DFT results

[SG4] BaCdIn3 (I-4m2), under uniaxial strain of -2% in the [100] direction: theoretical band gap = 0.00 eV
[HSE06 hybrid DFT] Sr2MoO5 (C2), at 6 GPa: lattice constant a = 10.43 Å, lattice constant b = 4.481 Å, lattice constant c = 6.459 Å, density = 4.585 g/cm³, mean distance to the nearest neighbour = 1.963 Å, mean distance from the Sr site to its 6 nearest neighbours = 2.457 Å
[HSE06 hybrid DFT] Sr2Ag (Pnnm) (remark: doubtful: the k-mesh, or the interpolation on it, may be too coarse): density of states within about 0.2 eV of the Fermi level = 0.640 states/eV per atom
[HSE06+D3(BJ)] Ga2SeS (R3m), under uniaxial strain of -1% in the [1-100] direction: theoretical band gap = 1.82 eV
[optB86b-vdW] L12 HfPt3 (Pm-3m): volume = 16.1 Å³ per atom [experiment: HfPt3 (P63/mmc): volume 15.83 Å³/atom (diffraction)]
[HSE06 hybrid DFT] Mg6AlGa (P4/mmm): theoretical band gap = 0.00 eV
[DFT (PBEsol)] FeCuC5N6O (I4mm), (001) in-plane biaxial strain of +1.2%: largest spin moment on one atom = 0.659 μB, energy relative to the unstrained cell = 3.068 meV/atom, mean in-plane stress, positive in tension = 2.063 GPa
[OFR2] Sc2Ru2Al (Immm), (001) in-plane biaxial strain of +0.8%: density of states within about 0.2 eV of the Fermi level = 0.652 states/eV per atom
[LDA (VWN)] RuGeSi (P-62m): density of states within about 0.2 eV of the Fermi level = 0.683 states/eV per atom
[DFT-LDA] ScPb2TaO6 (Amm2): hole mass (harmonic mean over directions) = 0.545 m_e
[HSE06 hybrid DFT] Al6P2AsSb3 (P3m1): theoretical band gap = 1.00 eV
[MACE-MPA-0 (machine-learned potential)] Ti2WAl5 (Pmm2): energy of formation = -0.26 eV per atom
[r2SCAN meta-GGA] MgP4 (P21/c), under 2.5 GPa pressure: lowest optical phonon at the zone centre (negative if imaginary) = 136.2 cm⁻¹, mean lattice thermal conductivity at 300 K = 10.08 W/(m K), mean lattice thermal conductivity at 300 K with a single isotope of each element = 10.19 W/(m K)
[r2SCAN meta-GGA] AgHg2AlSe4 (I-42m): mean electron mass = 0.06 electron masses
[HSE06 hybrid DFT] Cs4AuHCl2 (P2/m), under uniaxial strain of +1.5% in the [010] direction: volume = 43.9 Å³ per atom
[OFR2] Pt2CuZn (I4/mmm): density of states within about 0.2 eV of the Fermi level = 0.361 states/eV per atom, mean Fermi velocity = 7.802 10⁵ m/s
[DFT (PBEsol)] Cu3Zn5 (Cmmm), in the Pt3Zn5 lattice: density of states within about 0.2 eV of the Fermi level = 0.252 states/eV per atom
[HSE06 hybrid DFT] CdPdAu6 (I4/mmm), under 6 GPa pressure: lowest optical phonon at the zone centre (negative if imaginary) = 62.93 cm⁻¹
[DFT (PBEsol)] Zr4AuZn3 (P4/mmm): elastic constant C33 = 144.8 GPa, elastic constant C44 = 65.42 GPa, Poisson's ratio (Hill average) = 0.369, longitudinal speed of sound in a polycrystal = 4.454 km/s, transverse speed of sound in a polycrystal = 2.027 km/s, elastic Debye temperature = 258.6 K
[DFT-LDA] BaSrAl4S4Se4 (C222): volume = 24.7 Å³ per atom
[HSE06+D3(BJ)] HfTiO6 (Pm): energy of formation = -2.31 eV per atom
[HSE06 hybrid DFT] CsNaCl2 (P4/nmm): theoretical band gap = 5.99 eV
[DFT (PBEsol)] LaCuSi3 (Fmm2): volume = 17.3 Å³ per atom
[WC] Pb2SiO4 (I4/mmm) (remark: doubtful: the cell is unstable against strain in DFT): bulk modulus = 101 GPa